DFT results

We ran PET-OMat-S (machine-learned potential) on TaVCN [P-6] and found that its G_H is 131.2 GPa, its polycrystalline Young's modulus (Hill) is 340.2 GPa, its elastic tensor component C11 is 423.4 GPa, its elastic tensor component C12 is 227.4 GPa, its elastic tensor component C13 is 150.3 GPa and its elastic tensor component C33 is 607.0 GPa.
We ran PET-OMat-S (machine-learned potential) on Co5Ru3 [P-6m2] and found that its G_H is 115.2 GPa, its polycrystalline Young's modulus (Hill) is 293.7 GPa, its elastic tensor component C11 is 394.8 GPa, its elastic tensor component C12 is 160.3 GPa, its elastic tensor component C13 is 112.2 GPa and its elastic tensor component C33 is 398.3 GPa.
We ran vdW-DF2 on RbKCd2F6 [Fm-3m] and found that its G_H is 23.70 GPa, its polycrystalline Young's modulus (Hill) is 62.53 GPa, its elastic tensor component C11 is 109.0 GPa, its elastic tensor component C12 is 31.95 GPa and its elastic tensor component C44 is 16.94 GPa.
Measurements on SiC (phase not stated) find a shear modulus of 168 GPa (298 K). Measurements on SiC (α, P63mc) find a Young's modulus of 490 GPa (single crystal, whisker, tensile modulus along whisker axis). We ran PBEsol on 2H-silicon carbide [P6_3mc] and found that its G_H is 182.8 GPa, its polycrystalline Young's modulus (Hill) is 430.6 GPa, its elastic tensor component C11 is 501.1 GPa, its elastic tensor component C12 is 111.8 GPa and its elastic tensor component C13 is 58.97 GPa.
When InGa2AlSb4 [R3m] is calculated with PBEsol (remark: doubtful), the G_H is 25.07 GPa, the polycrystalline Young's modulus (Hill) is 64.29 GPa, the elastic tensor component C11 is 84.25 GPa, the elastic tensor component C12 is 35.15 GPa, the elastic tensor component C13 is 26.93 GPa and the elastic tensor component C33 is 96.69 GPa.
Experiment gives AlRu (Pm-3m) a shear modulus of 106 GPa (polycrystal, experimental column of Table 8), a Young's modulus of 267 GPa and a Poisson's ratio of 0.28 (polycrystal, experimental column of Table 8). When CsCl-type AlRu is calculated with PET-OMat-S (machine-learned potential), the G_H is 95.93 GPa, the polycrystalline Young's modulus (Hill) is 247.2 GPa, the elastic tensor component C11 is 282.4 GPa, the elastic tensor component C12 is 151.3 GPa, the elastic tensor component C44 is 123.8 GPa and the isotropic Poisson ratio (VRH) is 0.289.
We ran MACE-MPA-0 (machine-learned potential) on SnSiO4 [C222_1] and found that its G_H is 19.84 GPa and its polycrystalline Young's modulus (Hill) is 44.30 GPa.
When Ba3Pb2O7 [I4/mmm] is calculated with MACE-MPA-0+D3(BJ) (machine-learned potential), the G_H is 44.96 GPa, the polycrystalline Young's modulus (Hill) is 115.5 GPa, the isotropic Poisson ratio (VRH) is 0.284, the polycrystalline longitudinal elastic wave velocity v_l is 4.451 km/s, the transverse sound velocity v_t of the polycrystalline aggregate is 2.443 km/s and the Debye temperature from elastic constants is 313.9 K.
When Pb3C2Ge [P3m1] is calculated with PET-OMat-S (machine-learned potential), the G_H is 18.45 GPa, the polycrystalline Young's modulus (Hill) is 49.60 GPa, the elastic tensor component C11 is 78.09 GPa, the elastic tensor component C12 is 30.87 GPa, the elastic tensor component C13 is 46.25 GPa and the elastic tensor component C33 is 76.88 GPa.
We ran GFN1-xTB (tight binding) on 2H-SiGe and found that its G_H is 38.04 GPa, its polycrystalline Young's modulus (Hill) is 97.73 GPa and its total energy with respect to the P3m1 structure is 9.00 meV/atom.
When Te (P3121) is measured, the shear modulus is 16.7 GPa (polycrystal, 298 K), the Young's modulus is 41.4 GPa, the C11 is 32.57 GPa (single crystal), the C12 is 8.6 GPa (trigonal, adiabatic) and the C13 is 24.9 GPa (trigonal, single crystal, constant electric field). When trigonal tellurium is calculated with r2SCAN (remark: doubtful: it relaxed to a cell whose proportions differ from the given one's by over 8%), the G_H is 10.85 GPa, the polycrystalline Young's modulus (Hill) is 26.51 GPa, the elastic tensor component C11 is 19.82 GPa, the elastic tensor component C12 is 5.31 GPa and the elastic tensor component C13 is 16.52 GPa.
When CuGaSSe [Pmm2] is calculated with PET-OMAD-S+D3(BJ) (machine-learned potential), the G_H is 29.82 GPa and the polycrystalline Young's modulus (Hill) is 79.79 GPa.
When ScAlSe3 [P6_3/mmc] is calculated with SevenNet-l3i5 (machine-learned potential), the G_H is 20.09 GPa, the polycrystalline Young's modulus (Hill) is 54.48 GPa, the elastic tensor component C11 is 87.48 GPa, the elastic tensor component C12 is 66.41 GPa, the elastic tensor component C13 is 45.14 GPa and the elastic tensor component C33 is 82.82 GPa.
We ran PET-OMat-S (machine-learned potential) on Hg3S2Te [P3m1] and found that its G_H is 12.39 GPa, its polycrystalline Young's modulus (Hill) is 33.75 GPa, its elastic tensor component C11 is 61.57 GPa, its elastic tensor component C12 is 29.30 GPa, its elastic tensor component C13 is 28.39 GPa and its elastic tensor component C33 is 73.03 GPa.
We ran GFN1-xTB (tight binding) on Al4P3As [Amm2] and found that its G_H is 35.65 GPa, its polycrystalline Young's modulus (Hill) is 91.40 GPa, its isotropic Poisson ratio (VRH) is 0.282, its calculated Vickers hardness (empirical relation) is 5.383 GPa, its polycrystalline longitudinal elastic wave velocity v_l is 6.628 km/s and its transverse sound velocity v_t of the polycrystalline aggregate is 3.652 km/s.
When ScGaAl2N4 [Pm] is calculated with PBEsol, the G_H is 80.59 GPa, the polycrystalline Young's modulus (Hill) is 210.3 GPa, the isotropic Poisson ratio (VRH) is 0.305, the polycrystalline longitudinal elastic wave velocity v_l is 8.441 km/s and the transverse sound velocity v_t of the polycrystalline aggregate is 4.473 km/s.